First-principles data

Within GLLB-SC, Bi2Ga4O9 [Pbam] is found to have a computed bandgap Eg from the GLLB-SC potential of 5.23 eV. Experiment gives it a band gap of 2.75 eV (powder).